Simulation summary

SnGe12Si3 (P3m1); GFN1-xTB (tight binding); average volume per atom 24.3 Å³/atom
GeSn (P3m1, No. 156), biaxially strained by -0.75% in the (112̄0) plane; MACE-MPA-0+D3(BJ) (machine-learned potential); average volume per atom 27.7 Å³/atom
Sr2OTe (P4/nmm); DFT (PBEsol); average volume per atom 26.3 Å³/atom
RbCdSbBr2Cl4 (C2); r2SCAN meta-GGA; average volume per atom 34.5 Å³/atom
tantalum diantimonide (I4/mmm, No. 139); optB88-vdW (remark: doubtful: it relaxed to a cell whose proportions differ from the given one's by over 8%); average volume per atom 23.7 Å³/atom
B₂GaN₂P (I4̄m2, No. 119), biaxially strained by -1% in the (110) plane; SevenNet-0 (machine-learned potential) (remark: doubtful: it relaxed to a cell whose proportions differ from the given one's by over 8%); average volume per atom 9.4 Å³/atom
GeRu₂SiY (I4mm, No. 107), biaxially strained by +2% in the (001) plane; r2SCAN+SOC; average volume per atom 17.5 Å³/atom
CaPd₃Si₆Sr₂ (C2/m, No. 12); vdW-DF3-opt2 (remark: doubtful: it relaxed to a cell whose proportions differ from the given one's by over 8%); average volume per atom 20.1 Å³/atom
CaGe₂Zn₂ (Fmmm, No. 69); DFT (PBEsol) (remark: doubtful: it relaxed to a cell whose proportions differ from the given one's by over 8%); average volume per atom 18.8 Å³/atom; vs experimental value: CaGe2Zn2 (I4/mmm): volume = 19.23 Å³/atom (diffraction)
Ga₂GePd₂ (P3̄m1, No. 164); DFT-LDA; average volume per atom 15.9 Å³/atom
LaCuPt2Zn2 (Cccm); HSE06 hybrid DFT; average volume per atom 17.7 Å³/atom
SnSiGe2 (Pmm2), -1.6% uniaxial strain along [100]; GFN1-xTB (tight binding); average volume per atom 25.4 Å³/atom
Al₂AsBi₂In (P3m1, No. 156); optB86b-vdW; average volume per atom 31.2 Å³/atom
rock-salt zirconium monoxide; r2SCAN meta-GGA; average volume per atom 12.0 Å³/atom; vs experimental value: volume = 12.33 Å³/atom (diffraction)
Al₂Ga₂N₅Sc (R3m, No. 160); MACE-MPA-0 (machine-learned potential); average volume per atom 11.9 Å³/atom
Ge₈PbSn₃ (P3m1, No. 156); GFN1-xTB (tight binding); average volume per atom 27.5 Å³/atom